Compound & Space group & expt. & Functional & Mean atomic volume [Å^3/atom] \\
\hline
Mg31Zn8RuO40 & P4/m & - & DFT-r2SCAN & 9 \\
CuCoO$_{2}$ delafossite & - & volume 10.05 Å³/atom (diffraction) & DFT-r2SCAN & 10 \\
sodium lanthanum titanate & Pmn2$_{1}$, #31 & - & r2SCANh & 11 \\
KFe12Sn6 & P-31m & - & DFT-r2SCAN & 18 \\
RbNaNi$_{2}$Rh$_{2}$AlSi$_{3}$ & P4mm, #99 & - & r2SCAN+rVV10 & 18 \\
Ti$_{5}$H$_{4}$S$_{2}$ & I4/mmm, #139 & - & DFT-PBEsol & 11 \\
LaCoAl$_{2}$ & Cmcm, #63 & - & DFT-PBEsol & 18 \\
Sc$_{4}$As$_{3}$Te & Cmmm, #65 & - & DFT-r2SCAN & 22 \\
MgPtGa$_{2}$ & Cmcm, #63 & - & DFT-r2SCAN & 17 \\
Hf$_{4}$Au$_{3}$AlN$_{2}$ & P$\bar{3}$m1, #164 & - & DFT-r2SCAN & 16 \\
LiLu2CuSe4 & Pm & - & r2SCAN+rVV10 & 23 \\
UZrC$_{2}$ & R$\bar{3}$m, #166 & - & DFT-r2SCAN & 14 \\